InPd6Ni [Fm-3m, No. 225]
functional: r²SCAN
volume: 15.1 Å³/atom

Al4GeC2 [Pnma, No. 62]
functional: r²SCAN
volume: 15.1 Å³/atom

Sc6Si [R-3, No. 148]
functional: r²SCAN
volume: 24.4 Å³/atom

KMnO4 [Pnma]
functional: r²SCAN
volume: 15.7 Å³/atom
lab value: volume = 16.20 Å³/atom (diffraction)

NiIr2O5 [Cc]
functional: r²SCAN+U
volume: 10.7 Å³/atom

MoFe2O6 [Cc, No. 9]
functional: r²SCAN+U
volume: 10.8 Å³/atom

Mn9Rh9C2 [P42/m]
functional: r²SCAN
volume: 13.4 Å³/atom

ZnCaSrGeS5 [Pca21, No. 29]
functional: r²SCAN
volume: 22.8 Å³/atom

MoFe3Al6Si2 [P4/nmm]
functional: PBEsol
volume: 12.8 Å³/atom

W3O5 [Pnma]
functional: r²SCAN
volume: 13.1 Å³/atom

Pd2Ni3 [R-3m, No. 166]
functional: r²SCAN
volume: 12.6 Å³/atom

W2TiCoS6 [Pmmn, No. 59]
functional: r²SCAN+rVV10
volume: 16.3 Å³/atom

Al2Cr3Ti [P-3m1, No. 164]
functional: r²SCAN
volume: 14.7 Å³/atom

thallium antimonide [F-43m, No. 216]
functional: r²SCAN+rVV10
volume: 36.8 Å³/atom
lab value: TlSb (Pm-3m): volume = 28.76 Å³/atom (diffraction)

Zr2Nb4Fe7 [R-3m]
functional: r²SCAN
volume: 15.1 Å³/atom

Pt7Pd [Fm-3m, No. 225]
functional: r²SCAN
volume: 15.2 Å³/atom

NbCu5O4 [P2/c, No. 13]
functional: r²SCAN
volume: 12.0 Å³/atom

Zn2HfGeO6 [P-1]
functional: r²SCAN
volume: 11.7 Å³/atom

AgPtCs [P42/mmc, No. 131]
functional: r²SCAN
volume: 39.8 Å³/atom

Ru3Pd [P-6m2]
functional: r²SCAN
volume: 13.9 Å³/atom

ZnCu4O3 [C2, No. 5]
functional: r²SCAN
volume: 12.6 Å³/atom

α-copper(II) arsenate [P21/c, No. 14]
functional: r²SCAN+U
volume: 11.2 Å³/atom
lab value: volume = 11.37 Å³/atom (diffraction)

Mo2ThInN5 [R3, No. 146]
functional: r²SCAN+rVV10
volume: 13.2 Å³/atom

Zn3Ti2Si [Cmcm, No. 63]
functional: r²SCAN
volume: 14.5 Å³/atom

Al2ZnGeSe6 [P2, No. 3]
functional: r²SCAN+rVV10
volume: 24.5 Å³/atom

TiAu2CuSe4 [P21/m, No. 11]
functional: r²SCAN+rVV10
volume: 22.2 Å³/atom

Zn2OSe [P21, No. 4], ISPIN = 1
functional: r²SCAN+rVV10
volume: 17.1 Å³/atom

potassium sodium hexafluorosilicate [Pna21, No. 33]
functional: r²SCAN
volume: 13.6 Å³/atom
lab value: KNaSiF6 (Pnma): volume = 13.94 Å³/atom (diffraction)

MoNbSr2O6 [P4/mbm, No. 127]
functional: r²SCAN
volume: 12.9 Å³/atom

TiMnCu2O6 [P2/m, No. 10]
functional: r²SCAN+U
volume: 10.2 Å³/atom

MoYSbO7 [P212121, No. 19]
functional: r²SCAN+rVV10
volume: 13.1 Å³/atom

TiScSr3O6 [R-3c, No. 167]
functional: r²SCANh
volume: 13.7 Å³/atom